Simulation summary

Within PET-OMAD-S (machine-learned potential), CdGeAs₄P₂ in P6̄m2 (at a pressure of 3 GPa) is found to have an atomic volume of 18.2 Å3/atom.

Within DFT (PBEsol), Mg₂YCSb in P4/mmm is found to have an atomic volume of 19.2 Å3/atom.

Li₃VO₄ in Pmn2₁ (at a pressure of 12 GPa) was studied in DFT (PBEsol), where its atomic volume equals 8.8 Å3/atom. In the lab, Li3VO4 (Pmn21) at ambient pressure shows a volume of 10.65 Å³/atom (diffraction).

TaWCo6 in P4/mmm (-0.8% biaxial strain in the (001) plane) was studied in CHGNet 0.3.0 (machine-learned potential), where its atomic volume equals 11.8 Å3/atom.

rock-salt VN was studied in DFT (PBEsol), where its atomic volume equals 8.5 Å3/atom. In experiments on it, the volume is 8.77 Å³/atom (diffraction).

Within DFT (PBE), ZrSi₃O₈ in Fmm2 (uniaxial strain ∥ [001]: -1%) is found to have an atomic volume of 20.8 Å3/atom.

W₂N in P4₂/mnm was studied in DFT (PBEsol), where its atomic volume equals 12.3 Å3/atom.

Within PET-OMat-S (machine-learned potential), Cu₃In₅Sn₃Sb in Amm2 (uniaxial strain ∥ [010]: -0.8%) is found to have an atomic volume of 24.7 Å3/atom.

C49 HfSi₂ was studied in DFT-LDA, where its atomic volume equals 15.5 Å3/atom. In experiments on it, the volume is 16.23 Å³/atom (diffraction).

Within rigid-ion Morse (force field), ordered Sn₀.₂₅Si₀.₂₅Ge₀.₅O₂ in P1̄ is found to have an atomic volume of 9.7 Å3/atom.

Within r2SCAN meta-GGA, Ta₆CN₂ in P3̄1c is found to have an atomic volume of 13.5 Å3/atom.

Hf₂CTa in Imm2 was studied in WC, where its atomic volume equals 16.2 Å3/atom.

Within DFT (PBE), ZnSnO₃ in C2/m (uniaxial strain ∥ [001]: +4.5%) is found to have an atomic volume of 13.0 Å3/atom.

Within PET-MAD-S 1.6+D3(BJ) (machine-learned potential), ordered In₀.₇₅Ga₀.₂₅Se in P3m1 (+1% equibiaxial strain in (0001)) is found to have an atomic volume of 28.5 Å3/atom.

Within PET-MAD-S 1.6+D3(BJ) (machine-learned potential), 2H-CuInO₂ (+1.6% equibiaxial strain in (112̄0)) is found to have an atomic volume of 13.7 Å3/atom. When unstrained CuInO2 (R-3m) is measured, the volume is 13.60 Å³/atom (diffraction).

Within DFT-LDA, Sc3In2Ga3 in P-6m2 (+1% uniaxial strain along [0001]) is found to have an atomic volume of 19.8 Å3/atom.

Within rev-vdW-DF2, Pb₄C₃Ge in P3m1 is found to have an atomic volume of 21.9 Å3/atom.

2H-SiC (-0.75% equibiaxial strain in (0001)) was studied in DFT-LDA, where its atomic volume equals 10.1 Å3/atom. Experimentally, unstrained SiC (P63mc) has a volume of 10.34 Å³/atom (diffraction).

ordered CdSi₀.₅Ge₀.₅As₂ in I4̄ was studied in DFT (PBEsol), where its atomic volume equals 24.4 Å3/atom.

Within PET-OMAD-S (machine-learned potential), Ta5NbN6 in P-6 (+1.2% uniaxial strain along [11-20]) is found to have an atomic volume of 11.3 Å3/atom.

Within PET-OMAD-S (machine-learned potential), LiPt₂S₃ in R3̄m is found to have an atomic volume of 18.4 Å3/atom.

Within PET-OMAD-S (machine-learned potential), Ga₃PAs₂ in P3m1 (ordered P3m1 structure with 33% unlike-atom pairs) is found to have an atomic volume of 21.8 Å3/atom.

TiBiFe₂O₆ in R3 (-2% equibiaxial strain in (112̄0)) was studied in CHGNet 0.3.0 (machine-learned potential), where its atomic volume equals 11.9 Å3/atom.

Within DFT-LDA, Al2B2N3Sb in Amm2 is found to have an atomic volume of 13.7 Å3/atom.